DFT results

| Formula | Space group | System | Theory | Remark | Result | lab value |
|---|---|---|---|---|---|---|
| GeBi2Sb2S7 | P-3m1 | - | LDA | doubtful: the gap is so narrow that the bands may be crossed or inverted | calculated minimum direct band gap 0.120 eV | - |
| Mg2SSe | Ima2 | - | PBE | - | heat of formation -1.34 eV/atom | - |
| Pb2TiSnO6 | Pmm2 | - | PBEsol | - | lattice parameter a 3.998 Å; b-axis length 7.935 Å; lattice constant c 4.146 Å; calculated density 8.548 g/cm^3; average nearest-neighbor distance ⟨dNN⟩ 2.048 Å | - |
| V3B4 | Immm | - | PET-MAD-S 1.6 (machine-learned potential) | - | cell volume per atom 8.4 Å^3/atom | volume = 8.52 Å³/atom (diffraction) |
| Sn2Si3Ge5 | I-4m2 | (100) biaxial strain, ε = -1.5% | PBEsol | - | lattice constant c 28.39 Å; calculated density 4.849 g/cm^3; average nearest-neighbor distance ⟨dNN⟩ 2.459 Å; d_min(Sn–first shell) 2.570 Å; distance from tin to the furthest atom in its first coordination sphere 2.587 Å; out-of-plane strain ε⊥ for the (100) orientation 1.036 % | - |
| ScPb2NbO6 | Pmm2 | - | r2SCAN | doubtful | orientationally averaged effective hole mass (harmonic average) 0.633 m_0 | - |
| Fe8CuNi3 | P-3m1 | - | PBEsol | - | density of states within about 0.4 eV of the Fermi energy 1.143 states/eV per atom; spin polarization P close to the Fermi level -29.12 %; max. atomic spin moment ms 2.429 Bohr magnetons | - |
| Mg2SiO4 | P-3m1 | +2% axial strain along [0001] at fixed cross-section | HSE06@PBE | - | calculated VBM–CBM gap 6.40 eV | unstrained Mg2SiO4 (forsterite, Pnma): band gap = 8.4 eV (single crystal) |